[optB88-vdW] Nb3W (Pm-3n): computed band gap Eg = 0.0 eV
[LDA] Sr2WO5 (C2/c) (remark: doubtful: it includes the strain energy of another functional's geometry): formation energy from the elements = -3.0 eV per atom
[HSE06] CaV2O6 (C2/m), -0.5% uniaxial strain along [001]: computed Eg^dir = 4.524 eV
[MACE-MPA-0 (machine-learned potential)] BaCuZn2Ga (Imm2): B0 = 40 GPa
[r2SCAN+D3(BJ)] SeOF2 (P1), at 2 GPa: atomic volume = 15 Å^3/atom [measured: SeOF2 (Pca21) at ambient pressure: volume 16.44 Å³/atom (diffraction)]
[PET-OMat-S (machine-learned potential)] Rb2PdH2 (I4/mmm): lowest zone-center optical phonon frequency (negative if imaginary) = 45.12 1/cm
[PET-OMAD-S (machine-learned potential)] CdHgZn3Se5 (Imm2): G_VRH = 21.46 GPa, Hill-averaged Young's modulus = 57.19 GPa, νH = 0.333, speed of sound (longitudinal, polycrystalline) = 3.748 km s⁻¹, speed of sound (shear waves, polycrystal) = 1.877 km s⁻¹, Debye temperature derived from elastic moduli = 215.4 K
[LDA] Sr2CaGaN3 (P4/mmm): atomic volume = 17 Å^3/atom
[HSE06] ordered Ba2Si0.5Ge0.5O4 (Pmn21), at 8 GPa: lowest zone-center optical phonon frequency (negative if imaginary) = 54.79 1/cm
[r2SCAN+D3(BJ)] NaLiH2Se2 (P1) (remark: doubtful: it includes the strain energy of another functional's geometry): E_mix (ref. LiHSe and NaHSe, both Cc) = -2.618 meV per atom
[HSE06] Na3Li3TePo2 (Imm2), +2.25% uniaxial strain along [001], other dimensions held: computed Eg^dir = 2.435 eV
[GFN1-xTB (tight binding)] PbGe9 (I-4m2): atomic volume = 26 Å^3/atom
[G0W0+BSE] ordered BCl1.5I1.5 (Pm), at 1.5 GPa: lowest direct exciton binding energy = 1.831 eV, energy of the lowest optically active exciton = 4.622 eV, RI at 589 nm (incl. excitons) = 1.860
[MACE-MPA-0 (machine-learned potential)] CoCu2In (P4/mmm): formation energy from the elements = 0.1 eV per atom
[PBEsol] ZnIn3BiTe4 (P1): lowest zone-center optical phonon frequency (negative if imaginary) = 43.01 1/cm
[PBEsol] NaLaAuSb (F-43m) (remark: without LO-TO splitting): top zone-centre optical mode = 167 1/cm
[HISS] KScS2 (P-3m1): computed Eg^dir = 3.952 eV, hole conductivity effective mass (directional harmonic mean) = 0.506 mₑ, G_VRH = 32.60 GPa, Hill-averaged Young's modulus = 81.36 GPa, elastic modulus C11 = 108.3 GPa, elastic modulus C12 = 34.07 GPa
[HSE06] ZnS (P63mc): computed Eg^dir = 3.392 eV [measured: ZnS (sphalerite, F-43m): band gap 3.54 eV (298 K)]
[PET-OMat-S (machine-learned potential)] Ti6O (P-31m), +3.6% uniaxial strain along [0001]: lowest zone-center optical phonon frequency (negative if imaginary) = 142.5 1/cm
[r²SCAN] CuGa2AsSeS (C2221): electron band mass = 0.07 mₑ
[r²SCAN] Ca2AgCuAs2 (P-6m2): ρ = 5.243 g/cm³, mean nearest-neighbour (NN) spacing = 2.718 Å, unit cell dimension a = 4.324 Å, lattice parameter c = 7.851 Å, ⟨dNN⟩ (Ca site, 12-fold coordination) = 3.176 Å
[PBEsol] Ga5AlAs4Sb2 (Pmm2): atomic volume = 25 Å^3/atom
[PBEsol] Ti3Pt3Ge2Si (P3m1): lowest zone-center optical phonon frequency (negative if imaginary) = 71.65 1/cm, average electronic part of the relative permittivity = 18.76, lattice thermal conductivity at 300 K, averaged over x, y and z = 21.46 W/m-K, lattice contribution to the thermal conductivity normal to the c axis at 300 K = 21.86 W/m-K, c-axis lattice thermal conductivity at 300 K = 20.66 W/m-K, mean κ_lat of the monoisotopic crystal at T = 300 K = 21.88 W/m-K
[r²SCAN] Si2CGe (P-4m2), at 5 GPa: density of states within about 0.2 eV of the Fermi energy = 0.143 states/eV per atom, ħω_p (directional average) = 2.454 eV, basal-plane Drude plasma energy ħω_p = 2.604 eV, Drude ħω_p (c-axis component) = 2.123 eV, ρ × λ (directional average) = 46.50 10⁻¹⁶ Ω m², product of resistivity and electron mean free path in the ab plane = 39.93 10⁻¹⁶ Ω m²